Computed values

* beryllium cadmium mercury sulfide BeCd2HgS4 (I-42m): r²SCAN cell volume per atom 22 Å³ per atom
* methane (I-43m), P = 0.5 GPa: HSE06+D3 (remark: doubtful: two programs disagree under rVV10) a-axis lattice constant 4.400 Å, volumetric strain -9.322 %
* Sr2CoGe (R3m), -1% uniaxial strain along [0001]: r2SCAN+rVV10 (remark: doubtful) ⟨v_F⟩ 2.958 10⁵ m/s
* LaTaN2O (Fmmm), uniaxial [100] strain of -3%: r²SCAN longest O–neighbour distance in the first coordination sphere 1.992 Å, mean ε_trans 0.627 %
* W2VS4Te2 (P3m1): rev-vdW-DF2 cell volume per atom 21 Å³ per atom
* Hf5ZrO3 (R3): GGA-PBEsol (remark: without LO-TO splitting) highest phonon wavenumber at q = 0 (without LO–TO splitting) 418 1/cm
* L12 Pt3Sn (Pm-3m), uniaxial [111] strain of +1%: PET-OMAD-S (machine-learned potential) cell volume per atom 16 Å³ per atom; vs experimental value: unstrained Pt3Sn (Pm-3m): volume 16.00 Å³/atom (diffraction)
* C5H11NO2 (P2_1/c), P = 6 GPa: r2SCAN+D3(BJ)-ATM cell volume per atom 7 Å³ per atom; vs experimental value: C5H11NO2 (P21/c) at ambient pressure: volume 8.79 Å³/atom (100 K, diffraction)